Simulation summary

orthorhombic AgO$_7$Se$_2$Ta (space group Cmcm, #63) by r²SCAN+rVV10 => volume 14 Å³ per atom [lab value: volume 13.96 Å³/atom (293 K, diffraction)]
tetragonal CoGe$_3$U (space group I4mm, #107) by DFT-r2SCAN => net magnetic moment 0.0 μB per atom
cubic CNi$_3$Zn (space group Pm$\bar{3}$m, #221) by r²SCAN+rVV10 => formation energy -0.1 eV per atom
monoclinic O$_8$P$_2$Pb$_3$ by DFT-r2SCAN => formation energy -2.1 eV per atom [lab value: formation enthalpy -620.3 kcal/mol (single crystal, 298 K)]